Calculations on a V_{La}⁰ center (next to 3 Pd and 4 Pt) in La4PtPd3 [Pmm2] (supercell of 32 atoms) with DFT (PBEsol) yield a density of states within about 0.4 eV of the Fermi level of 0.721 states/eV per atom.
Calculations on an isolated sheet of Hf2TiTe6 [R-3] (1L) with PET-OMAD-S (machine-learned potential) (remark: doubtful: it includes the strain energy of another functional's geometry) yield a formation energy of -0.75 eV/atom.
With DFT (PBEsol), we obtain for a v_{O}⁰ center (4-fold site) in V6WO12 [R-3] (38-atom simulation cell, with respect to the elemental phases) a formation energy of 4.76 eV.
Calculations on a Br_{Se} center (next to 2 Mo and 1 Sn) in a sheet of SnMoSe4 (1-in-24 replacement) with HSE06 hybrid DFT (remark: doubtful: it includes the strain energy of another functional's geometry) yield a substitution energy of -0.61 eV.
Calculations on a neutral Li interstitial in SiGe [Pmmn] (32-atom cell) with HSE06 hybrid DFT yield a computed widest gap near the Fermi level of 0.573 eV and a computed gap between filled and empty levels of 0.000 eV. Experimentally, Si0.5Ge0.5 (alloy, amorphous) has an optical gap of 1.45 eV (film, hydrogenated a-Si,Ge:H, about 50 at.% Ge, glow discharge, Tauc plot).
With HSE06 hybrid DFT, we obtain for neodymium dioxide [C2/m] a computed band gap of 4.80 eV.
Calculations on Cu2SO5 [C2/m] with HSE06 hybrid DFT yield a computed widest gap near the Fermi level of 1.921 eV, a computed gap between filled and empty levels of 1.845 eV and a largest spin moment on one atom of 0.750 μB. In the lab, it shows an ordered moment of 0.86 μB (monoclinic dolerophanite, for Cu, 1.5 K, neutron powder diffraction).
With DFT (PBEsol), we obtain for AuAgCu2 [Pmmm] a volume of 14.1 Å³/atom.
Calculations on Fe2PtPdNi2 [P4/mmm] with EAM (force field) (remark: doubtful: it relaxed to a cell whose proportions differ from the given one's by over 8%) yield a bulk modulus of 170 GPa.
With HSE06 hybrid DFT, we obtain for a (100)-oriented Ti2RuCoSi2 surface [Pmn21] (5.7 Å slab) a work function of 4.58 eV.
With TM, we obtain for a Bi_{Sn} center in Na3Sn2F6Cl [R-3c] (1-in-4 replacement) (remark: doubtful: it includes the strain energy of another functional's geometry) a substitution energy of 1.54 eV.
Calculations on Mo substituting for Ta in CaTaNO2 [I4/mcm] (1 in 8) with r2SCAN meta-GGA (remark: doubtful) yield a largest spin moment on one atom of 0.627 μB.
Calculations on Al6SbPAs4 [Cm] with r2SCAN meta-GGA yield a volume of 23.4 Å³/atom.
With r2SCAN meta-GGA, we obtain for Hf substituting for Ti in Ti3Ni4 [R-3] (1 in 12) a substitution energy of -0.10 eV.
Calculations on a Fe_{Cd} center in wurtzite cadmium(II) selenide [P63mc] (1-in-18 replacement) with HSE06 hybrid DFT yield a net spin moment of the cell of 4 μB and a largest spin moment on one atom of 3.550 μB.
Calculations on a (11-20)-oriented Cd2Hg2STe3 surface [R3m] (11.2 Å slab) with r2SCAN+SOC (remark: doubtful: it includes the strain energy of another functional's geometry) yield a surface energy of 0.17 J/m2.
Calculations on an isolated sheet of Sc3CF3 [R-3] (2 ML) with r2SCAN+D3(BJ)-ATM yield a work function of 3.23 eV.
With r2SCAN meta-GGA, we obtain for a neutral Y vacancy (11-fold site) in Y8Ru [P-62m] (27-atom cell) a mean outward shift of the defect site's first shell of neighbours of -0.061 Å and a largest shift of a host atom of 0.232 Å.
Calculations on a Li_{Pt} center in Cu3Au-type PtCu3 (1-in-8 replacement) with HISS yield a density of states within about 0.4 eV of the Fermi level of 0.208 states/eV per atom.
With vdW-DF-cx, we obtain for a Bi_{Si} center (site 1 of 3) in Co6HfZr2Si6 [I4/mmm] (x_Bi = 8.33%) a density of states within about 0.4 eV of the Fermi level of 0.632 states/eV per atom.
With HSE06 hybrid DFT, we obtain for a thin (001)-oriented layer of CsLiPbSe2 (slab thickness of about 10 Å, indexed in the ordered cell, Cs atoms nearest the surface replaced with K) an ionization potential of 4.46 eV.
Calculations on Rh2CoAl [Fm-3m] with rMS-RPBEl (remark: doubtful: it includes the strain energy of another functional's geometry) yield a formation energy of -0.55 eV/atom.
With DFT (PBEsol), we obtain for a (11-20) film of TiMoC (about 8 Å thick) a density of states within about 0.2 eV of the Fermi level of 0.853 states/eV per atom.
Calculations on an Au_{Pd} center in RuPdP [F-43m] (1-in-8 replacement) with LAK yield a density of states within about 0.4 eV of the Fermi level of 0.384 states/eV per atom.
Calculations on the (11-20) surface of SrCuBi [P-6m2] (4.5 Å film) with r2SCAN+rVV10+SOC (remark: doubtful: it includes the strain energy of another functional's geometry) yield a surface energy of 0.80 J/m2.
With DFT-LDA, we obtain for a (110)-oriented Mg4NbRh5 surface [P4/mmm] (8.8 Å slab) (remark: doubtful: it includes the strain energy of another functional's geometry) a surface energy of 2.02 J/m2.
With optB88-vdW, we obtain for a (101)-oriented Sc5AuCu4 surface [P4/mmm] (12.7 Å slab) a density of states within about 0.2 eV of the Fermi level of 0.825 states/eV per atom.
With PBEsol+D3(BJ), we obtain for a (100)-oriented NpAsS surface [P4/nmm] (9.5 Å slab) a magnetic moment of 1.20 μB/atom.
With optB88-vdW, we obtain for a V_{Sn}⁰ center in Ag2SnGeTe4 [Fmm2] (32-atom simulation cell, with respect to the elemental phases) (remark: doubtful: it includes the strain energy of another functional's geometry) a formation energy of 0.65 eV.
Calculations on the (100) surface of TaRuRhGe [I-4m2] (6.0 Å film) with HSE12s+SOC yield a computed band gap of 0.00 eV.
With HSEsol, we obtain for Cu2RhSe4 [P2/m] a density of states within about 0.2 eV of the Fermi level of 0.372 states/eV per atom.
With optPBE-vdW, we obtain for a (100)-oriented BaSr2RhO5 surface [Immm] (7.6 Å slab) a computed band gap of 0.00 eV.